Calculated properties

## wurtzite mercury sulfide
Stillinger-Weber (force field) results
volume: 25 Å³/atom
observed: HgS (F-43m): volume = 25.05 Å³/atom (diffraction)

## 1T-chromium diselenide
rev-vdW-DF2 results
lattice constant a: 3.486 Å
lattice constant c: 5.640 Å
density: 5.873 g/cm³
mean distance to the nearest neighbour: 2.479 Å
shortest distance from Cr to another atom: 2.479 Å
observed: a = 3.399, c = 5.915 Å (octahedral coordination)

## Hf2N5TiZr2 (space group R-3m), (0001) in-plane biaxial strain of +1%, no out-of-plane cell relaxation
GGA-PBEsol results
calculated band gap: 0.0 eV

## InS6Sr2V (space group Pmm2)
GGA-PBEsol results
remark: without LO-TO splitting
top optical phonon: 450 cm-1

## In4GaP5 (space group I-4m2)
PET-OMAD-S (machine-learned potential) results
energy of formation: -0.2 eV/atom

## tin diselenide (space group P6_3mc), lattice fixed to that of SnS2
PBE+D3(BJ) results
elastic constant C44: 21.64 GPa

## AuS2Sb (space group R-3m)
PET-OMAD-S (machine-learned potential) results
volume: 20 Å³/atom

## wadsleyite (Mg2SiO4) (space group Imma), -1% uniaxial strain along [001]
rigid-ion Morse (force field) results
volume: 10 Å³/atom
observed: unstrained Mg2SiO4 (Imma): volume = 9.63 Å³/atom (diffraction)

## face-centered cubic platinum, 3 GPa
GFN1-xTB (tight binding) results
volume: 17 Å³/atom
observed: Pt (Fm-3m) at ambient pressure: volume = 15.09 Å³/atom (diffraction)

## GaKSe2 (space group I-42d), (001) in-plane biaxial strain of +2.4%, no out-of-plane cell relaxation
GGA-PBEsol results
calculated band gap: 1.6 eV

## CoNi3Si8 (space group P4/mmm)
PET-OMAD-S (machine-learned potential) results
volume: 13 Å³/atom

## O4SiSn (space group P2_1), 6 GPa
RPBE+D3 results
mean electron mass: 0.40 m_e

## Si4Ti3W (space group Pm)
GGA-PBE results
density of states within about 0.2 eV of the Fermi level: 0.583 states/eV per atom

## AgCu (space group P3m1), (11-20) in-plane biaxial strain of -2.25%, no out-of-plane cell relaxation
PET-OMAD-S (machine-learned potential) results
energy relative to the unstrained cell: 13.73 meV/atom
mean in-plane stress, positive in tension: -7.303 GPa

## CGePb2 (space group Cm), ε_biax = -1% in the (100) plane
r²SCAN results
remark: doubtful
density of states within about 0.4 eV of the Fermi level: 0.308 states/eV per atom

## chalcopyrite zinc germanium arsenide
PBE+D3(BJ) results
volume: 23 Å³/atom
observed: volume = 22.40 Å³/atom (diffraction)

## AlGa2InP4 (space group Cm), ε_biax = -1% in the (010) plane
GFN1-xTB (tight binding) results
energy relative to the unstrained cell: 1.974 meV/atom
mean in-plane stress, positive in tension: -1.400 GPa

## O5TiW (space group Pmn2_1), ε_biax = -1.6% in the (001) plane
GGA-PBE results
longest distance from O to its first shell of neighbours: 2.033 Å
strain normal to the (001) plane: 1.400 %

## Sn2GeSiO8 (space group C2/m)
vdW-DF-C09 results
mean electron mass: 0.20 m_e

## Pt3Se5Te3Zr (space group P3m1), (0001) in-plane biaxial strain of +2%, no out-of-plane cell relaxation
PBE+D3(BJ) results
density of states within about 0.4 eV of the Fermi level: 0.336 states/eV per atom
energy relative to the unstrained cell: 10.07 meV/atom
mean in-plane stress, positive in tension: 3.409 GPa

## S2Se2TiW (space group P3m1), 6 GPa
vdW-DF-cx results
volume: 18 Å³/atom

## GaNbO6Pb2 (space group P4/mmm), ε_biax = -0.5% in the (100) plane
MACE-MPA-0 (machine-learned potential) results
volume: 13 Å³/atom

## Al3La2O9Y (space group P-3m1)
r2SCAN+D3(BJ)-ATM results
mean electron mass: 0.53 m_e

## cinnabar cadmium telluride (space group P3_221), lattice fixed to that of HgTe
BLYP+D3(BJ) results
shear modulus (Hill average): 23.06 GPa
Young's modulus (Hill average): 57.58 GPa
elastic constant C33: 74.45 GPa
elastic constant C44: 26.47 GPa
transverse speed of sound in a polycrystal: 1.823 km/s
elastic Debye temperature: 196.7 K
observed: unstrained CdTe (F-43m): shear modulus = 14.2 GPa; unstrained CdTe (zincblende, F-43m): Young's modulus = 37 GPa, transverse speed of sound = 1.7 km/s (300 K), Debye temperature = 160 K (calorimetric, low-temperature limit)